Computed values

formula; symmetry; case; experimental value; method; remark; calculated smallest direct gap [eV]
Al2PAs; P3m1; on the lattice of Ga2PAs; -; HSE03; -; 2.454
AlN; F-43m; -; AlN (F-43m): smallest direct gap 5.93 eV (film, spectroscopic ellipsometry); HSE06@PBE; -; 5.345
Ge₂N₂O; Cmc2₁, #36; under biaxial strain of +1% in the (001) plane; -; HSE03; -; 3.696
Ruddlesden-Popper distrontium stannate; I4/mmm, #139; -; Sr2SnO4 (Cmce): optical gap 4.6 eV (roughly, at an unstated temperature, by optical absorption); HSE06@PBE; -; 4.856
hafnium germanate; Cmmm, #65; -; -; DFT (PBE); -; 1.505
rock-salt MgSe; Fm-3m; -; MgSe (zincblende, F-43m): band gap 4.0 eV; DFT (r2SCAN); -; 3.439
In₂GaN₃; Pm, #6; +1.2% uniaxial strain parallel to [010]; -; DFT (PBEsol); doubtful: the gap is so narrow that the bands may be crossed or inverted; 0.110
Hg₃S₂Te; C2, #5; under biaxial strain of +3.6% in the (100) plane; -; r2SCAN+D3(BJ); -; 0.884
SnSi₄C₅; P3m1, #156; uniaxial ε_[1-100] = +3%, ε⊥ = 0; -; HSE06@PBE; -; 3.420
Ge3Si3N8; P-6; -1% biaxial strain in the (0001) plane; -; PBE+D3; -; 3.239
MgZnO₂; P-6m2, #187; under biaxial strain of -0.5% in the (10-10) plane; MgZnO2 (alloy, P63mc): band gap 4.5 eV (film); HSE06@PBE; -; 3.847
TiSn₂S₃Se₃; P3m1, #156; -; -; PBE+D3(BJ); -; 0.339